W3MoS3Se5 (space group Pm), Sb substituting for Se (site 5 of 5), 1 in 20 by BEEF-vdW -> calculated maximum bandgap in the neighbourhood of the Fermi energy 1.156 eV, calculated E_gap (HOMO-LUMO) 0.000 eV
ordered Hf0.25Zr0.5Ti0.25O2 (space group No. 12) by hybrid DFT (HSE06) -> calculated maximum bandgap in the neighbourhood of the Fermi energy 4.154 eV, calculated E_gap (HOMO-LUMO) 4.154 eV
double perovskite Cs2NaCeCl6, barium replacing cesium, substitution level 1/8 by r2SCAN0 (remark: doubtful) -> calculated maximum bandgap in the neighbourhood of the Fermi energy 5.004 eV [measured: Cs2NaCeCl6 (Fm-3m): optical gap = 3.52 eV (nanostructure, UV-vis absorption)]
K3CrO8 (space group No. 121) by DFT (r2SCAN) -> calculated maximum bandgap in the neighbourhood of the Fermi energy 2.488 eV, calculated E_gap (HOMO-LUMO) 2.488 eV
CdAs2 (space group No. 98), platinum replacing arsenic, substitution level 1/16 by optB86b-vdW -> calculated maximum bandgap in the neighbourhood of the Fermi energy 0.256 eV, calculated E_gap (HOMO-LUMO) 0.000 eV [measured: undoped CdAs2 (I4122): band gap = 1.0 eV (approximate value, crystalline)]
Tl4SiS4 (space group No. 9), mercury replacing thallium (site 1 of 4), substitution level 1/16 by DD-r2SCANH -> calculated maximum bandgap in the neighbourhood of the Fermi energy 1.114 eV, calculated E_gap (HOMO-LUMO) 1.054 eV, total magnetic moment per cell 1 μ_B, maximum local spin moment 0.217 μ_B [measured: undoped Tl4SiS4 (phase not stated): band gap = 2.2 eV]
Ga3SiCN3 (space group No. 6), neutral nitrogen-on-gallium antisite (site 1 of 3), 32-atom supercell by hybrid DFT (HSE06) -> calculated maximum bandgap in the neighbourhood of the Fermi energy 1.695 eV, calculated E_gap (HOMO-LUMO) 1.695 eV, total magnetic moment per cell 2 μ_B, maximum local spin moment 0.708 μ_B
orthorhombic GeSe, niobium replacing germanium, with 6.25% niobium by DFT-PBEsol (remark: doubtful) -> calculated maximum bandgap in the neighbourhood of the Fermi energy 0.247 eV [measured: undoped GeSe (orthorhombic, Pnma): band gap = 1.16 eV]